At the r2SCAN level, GdPd2In in Fm-3m shows an atomic volume of 19.6 Å³ per atom. In experiments on GdPd2In (Fm-3m), the volume is 19.27 Å³/atom (diffraction).
At the r²SCAN+U level, Sr4CoHfO8 in Cmmm shows a c-axis hole effective mass of 2.0 mₑ, a hole effective mass along b of 3.1 mₑ and a mh* (∥ a) of 12 mₑ.
According to r2SCAN, NdCoSi2 in Cmcm has a volume-specific absorption cross-section σ_abs/V of a small sphere in H₂O (400–700 nm) of 15 μm²/μm³ and a volume-specific absorption cross-section σ_abs/V of a small sphere in H₂O (700–1350 nm) of 8.3 μm²/μm³.
According to r2SCAN, RbLa2NbO6 in C2/m has a conduction-band density-of-states effective mass of 4.4 mₑ, an effective density of states in the conduction band at room temperature of 2.3e+20 per cm³, an energy separation between the two lowest conduction bands of 0.16 eV, an effective mass of a hole (m*h) of 7.0 mₑ, a hole density-of-states effective mass of 14 mₑ and a NV (300 K) of 1.3e+21 per cm³.
According to r²SCAN+rVV10, Tl2PaCl7 in C2/c has a ΔHf of -1.81 eV per atom.
According to r2SCAN, Ca8Pd2Bi in C2/m has an average partial charge on calcium by Bader partitioning of 1.15 e, an average partial charge on palladium by Bader partitioning of -3.39 e and an average partial charge on bismuth by Bader partitioning of -2.40 e.
According to r²SCAN+rVV10, C7H8Br2Pd in Pnma has a ΔHf of -0.03 eV per atom.
According to HSE06, K3AgU3S8 in R-3m has a computed Eg of 2.10 eV.
At the r2SCAN level, La3Ni4Ga4 in I-43m shows a reflectance at 450 nm of 50 %, a reflectance at 550 nm of 56 %, a reflectance at 633 nm of 56 % and a reflectance at 650 nm of 56 %.
According to r2SCAN, YBiO2Se in P21/m has a principal component of the electric field gradient at the yttrium site of 4.17 ×10²¹ V/m², an asymmetry parameter of the electric field gradient at Y of 0.45, a principal component of the electric field gradient at the bismuth site of -19.3 ×10²¹ V/m², an asymmetry parameter of the electric field gradient at Bi of 0.45, a magnitude of the Bi quadrupole coupling constant of 197 MHz and a highest ν_NQR(Bi) of 32.2 MHz.
At the r2SCAN level, W4MoCr5 in P4/mmm shows a magnetisation μ0M of 0.036 T and a spin polarization at EF of -32 %.
At the r2SCAN level, Zr4Ag3Au in P4mm shows a computed band gap in the presence of spin-orbit coupling of 0.00 eV.
At the r²SCAN+rVV10 level, C12H8CdN2O3S2 in P-1 shows an elastic stiffness C45 of 0.6 GPa, an elastic stiffness C46 of -0.2 GPa and an elastic stiffness C56 of -0.2 GPa.
According to r2SCAN, PdAu2O4 in P4/ncc has a shear modulus G of 43.5 GPa, an elastic modulus (E) of 120 GPa, a negative ratio of transverse to axial strain of 0.37, a crystal density of 10.4 g/cc, a bulk modulus of 159 GPa and a Ranganathan–Ostoja-Starzewski anisotropy index of 0.84.
At the r2SCAN level, DyAu2Si2 in I4/mmm shows a wavelength of the reflectance dip of 630 nm and a dip reflectance of 47 %.
According to r2SCAN, Bi2Te2O7 in C2/m has a mh* (⊥ ab plane) of 1.1 mₑ, a mh* (∥ a) of 1.3 mₑ and a hole effective mass along b of 7.6 mₑ.